First-principles data

bismuth nitride (Bi₂N) (space group R3̄m, #166) by r²SCAN+D3(BJ) => elastic constant C33 79.41 GPa, elastic constant C44 9.78 GPa, Poisson's ratio (Voigt–Reuss–Hill average) 0.366, longitudinal sound velocity vl (polycrystalline) 2.865 km s⁻¹, polycrystalline shear wave velocity 1.316 km s⁻¹, θD from elastic constants 159.0 K
zirconium selenide (ZrSe₅) (space group Cmcm, #63) by r²SCAN+D3(BJ) => volume per atom 26.2 Å^3/atom
HfWTi2Si4 (space group Pm) by PET-OMat-S (machine-learned potential) (remark: without LO-TO splitting) => maximum zone-center phonon frequency (no LO-TO splitting) 444 cm⁻¹
CdCN2 (space group R-3m) by hybrid DFT (HSE06) (remark: doubtful: it includes the strain energy of another functional's geometry) => formation energy from the elements 2.17 eV per atom
GeO₄Si (space group Cmmm, #65) by RPA@r²SCAN => formation energy from the elements -2.39 eV per atom
AsC₂SbSc₄ (space group P6̄m2, #187) by PET-OMat-S (machine-learned potential) => K0 101 GPa
zirconium tungsten nitride (ZrWN) (space group P31m, #157) by HSEsol => N(E) within ~0.2 eV of EF 0.244 states/eV per atom
At₄CdZn (space group P222₁, #17) by DFT-PBEsol => formation energy from the elements -0.57 eV per atom
zinc aluminum tin oxide (ZnAl₂SnO₆) (space group P3̄m1, #164), biaxial ε∥ = +2.4%, (0001) plane by r²SCAN+D3(BJ) => computed band-gap energy 0.00 eV
NiAu₄Ag intermetallic (space group P4/mmm, #123), [100], [001] shear strain component = +1.5% by BEEF-vdW => N(E) within ~0.2 eV of EF 0.480 states/eV per atom, E_strained − E_unstrained 0.556 meV atom⁻¹, σ_shear 0.688 GPa
WRu₃In₂ intermetallic (space group P4/mmm, #123) by PET-OMat-S (machine-learned potential) => lowest optical phonon frequency at Γ (imaginary shown as negative) 76.53 cm⁻¹
strontium copper fluoride (SrCuF₄) (space group I4/mcm, #140) by hybrid DFT (HSE06) => net spin moment 0.17 μ_B/atom
Nb (space group Pm3̄n, #223) by hybrid DFT (HSE06) => volume per atom 18.4 Å^3/atom; vs observed: Nb (Im-3m): volume 18.56 Å³/atom (diffraction)
calcium magnesium cadmium oxide (CaMg₂CdO₄) (space group Cmmm, #65), biaxially strained by +3% in the (001) plane, cell otherwise fixed by DFT-PBEsol => mean electronic dielectric constant ε∞ 4.205, static refractive index n(0) averaged over directions 2.051
BC₄CuN₄ (space group P4̄3m, #215), [001] axis strained uniaxially by -1.5% by HSEsol => volume per atom 15.6 Å^3/atom
AsFe₄Sb (space group Imma, #74) by WC => net spin moment 1.34 μ_B/atom